First-principles data

[GFN1-xTB (tight binding)] WS2, sheet, +0.5% biaxial strain in its plane: conduction-band effective mass = 0.38 m_0
[DFT-PBEsol] 3C-carborundum, +3% biaxial strain in the (111) plane: static dielectric constant = 10.7; vs experimental value: unstrained SiC (cubic, F-43m): static permittivity = 9.72 (298 K, infrared)
[DFT-HSE06] TiO2 (Pbcn), on the lattice of SnO2: theoretical minimum direct energy gap = 3.665 eV; vs experimental value: unstrained TiO2 (anatase, I41/amd): smallest direct gap = 3.98 eV (experiment quoted from earlier work)
[PET-OMAD-S (machine-learned potential)] Cd3HgZnSe5 (Cm), Cm order with 67% unlike pairs: energy relative to the Cm ordering with 33% unlike pairs = 0.843 meV per atom